1. C<sub>2</sub>H<sub>5</sub>Cl (space group P2<sub>1</sub>/c), at a pressure of 3 GPa: rVV10 lowest optical phonon at the zone centre (negative if imaginary) 53.59 cm⁻¹
2. W3CrO12 (space group I4mm): DFT (PBEsol) formation energy -1.99 eV/atom
3. Hf<sub>3</sub>Ta<sub>4</sub>TiSi<sub>4</sub> (space group Amm2), under biaxial strain of -2% in the (001) plane: DFT (PBEsol) density of states within about 0.4 eV of the Fermi level 0.533 states/eV per atom, energy relative to the unstrained cell 16.31 meV/atom, mean in-plane stress, positive in tension -8.210 GPa
4. MnAuCu (space group I4mm): DFT-LDA net magnetic moment 1.27 μB/atom
5. Y<sub>2</sub>Pt<sub>4</sub>CdGa (space group P-3m1): DFT (PBEsol) formation energy -0.92 eV/atom
6. C<sub>5</sub>H<sub>6</sub>N<sub>2</sub>O<sub>5</sub> (space group P-1): HSE06+D3 calculated band gap 3.73 eV
7. L12 TiIr<sub>3</sub> (space group Pm-3m), at a pressure of 2 GPa: HSE06 hybrid DFT calculated band gap 0.00 eV
8. ZnGa2S4 (space group P-3m1), on the lattice of ZnIn2S4: MGGAC hole mass (harmonic mean over directions) 0.606 m_e
9. AgSn<sub>2</sub>Se<sub>3</sub> (space group Immm), under biaxial strain of -1% in the (001) plane: SevenNet-0 (machine-learned potential) energy relative to the unstrained cell 1.238 meV/atom, mean in-plane stress, positive in tension -0.796 GPa
10. SnBrI (space group Pnma), under biaxial strain of +1% in the (001) plane: rVV10 mean electron effective mass 0.41 m_e
11. Ru4PtNi (space group Pm): r2SCAN meta-GGA density of states within about 0.4 eV of the Fermi level 1.130 states/eV per atom
12. MgZr<sub>3</sub>Ir<sub>2</sub>NiIn<sub>2</sub> (space group Amm2): HSE03+SOC density of states within about 0.2 eV of the Fermi level 0.480 states/eV per atom
13. HgPb2SnTe4 (space group Cmmm, orthorhombic): TM density of states within about 0.2 eV of the Fermi level 0.264 states/eV per atom
14. TaCo (space group P4/mmm), constrained to the TaPd lattice: OFR2 net magnetic moment 0.00 μB/atom
15. PrVOSe<sub>2</sub> (space group C2/m), under biaxial strain of -1% in the (001) plane: HSE06 hybrid DFT net magnetic moment 0.80 μB/atom
16. TiNbGaC (space group Pm): PET-MAD-S 1.6 (machine-learned potential) formation energy -0.77 eV/atom
17. C6H6 (space group Pbca): HSE06+D3(BJ) volume 9.5 Å³/atom; vs expt.: volume = 10.30 Å³/atom (150 K, diffraction)
18. W2Re2S5Te3 (space group P3m1), +2% biaxial strain in the (0001) plane, other dimensions held: SCAN+rVV10 density of states within about 0.4 eV of the Fermi level 0.372 states/eV per atom, energy relative to the unstrained cell 9.807 meV/atom, mean in-plane stress, positive in tension 3.873 GPa
19. MnAl2TiO6 (space group R3), +1% biaxial strain in the (0001) plane, other dimensions held: HSE06 hybrid DFT (remark: not the ground state) net magnetic moment 0.50 μB/atom
20. SrPd<sub>2</sub>In (space group Pmma), under biaxial strain of -1% in the (001) plane: vdW-DF-cx density of states within about 0.2 eV of the Fermi level 0.400 states/eV per atom
21. Ca<sub>2</sub>SnSiP<sub>4</sub> (space group I-4): r2SCAN meta-GGA mean electron effective mass 0.63 m_e
22. Pt<sub>2</sub>Cu<sub>2</sub>Ga (space group R-3m): PET-OMat-S (machine-learned potential) bulk modulus 150 GPa
23. VSCl (space group C2/m), -2.4% uniaxial strain along [010]: r2SCAN+D3(BJ) volume 17.9 Å³/atom
24. Ba<sub>6</sub>Mn<sub>2</sub>N<sub>6</sub>O (space group R-3): DFT (PBEsol) spin polarisation near the Fermi level 56.98 %, shear modulus (Hill average) 30.52 GPa, Young's modulus (Hill average) 78.02 GPa, elastic constant C11 117.1 GPa, elastic constant C12 38.37 GPa, elastic constant C13 34.88 GPa
25. Fe<sub>6</sub>IrAl (space group R-3m): DFT (PBEsol) (remark: doubtful: two programs disagree under PBEsol) density of states within about 0.2 eV of the Fermi level 0.820 states/eV per atom
26. V<sub>3</sub>Mn<sub>4</sub>Si (space group R-3m), uniaxially strained by -1% along [1-100]: PBEsol+DMFT largest lasting moment of a d shell in the paramagnet 0.307 μB, largest instantaneous moment of a d shell 1.895 μB, mass enhancement of the quasiparticles 1.372
27. Mn<sub>2</sub>Fe<sub>4</sub>CoNi<sub>5</sub> (space group Pmm2): DFT (PBEsol) net magnetic moment 1.23 μB/atom
28. FeO<sub>4</sub> (space group I-42m): PET-OMat-S+D3(BJ) (machine-learned potential) elastic constant C44 6.27 GPa, Poisson's ratio (Hill average) 0.052
29. C<sub>8</sub>H<sub>18</sub>N<sub>2</sub>Te<sub>4</sub> (space group C2/m), at a pressure of 1 GPa: r2SCAN+D3(BJ) (remark: without LO-TO splitting) highest zone-center phonon frequency 3127 cm-1
30. Ta<sub>3</sub>Ni (space group Pm-3n): r2SCAN meta-GGA longitudinal speed of sound in a polycrystal 4.804 km/s, transverse speed of sound in a polycrystal 2.588 km/s, elastic Debye temperature 339.2 K
31. Lu<sub>2</sub>Ni<sub>2</sub>O<sub>7</sub> (space group Fd-3m): HISS (remark: without LO-TO splitting) highest zone-center phonon frequency 731 cm-1
32. NaBaCdSb (space group P4/nmm): PET-OMat-S (machine-learned potential) lowest optical phonon at the zone centre (negative if imaginary) 17.77 cm⁻¹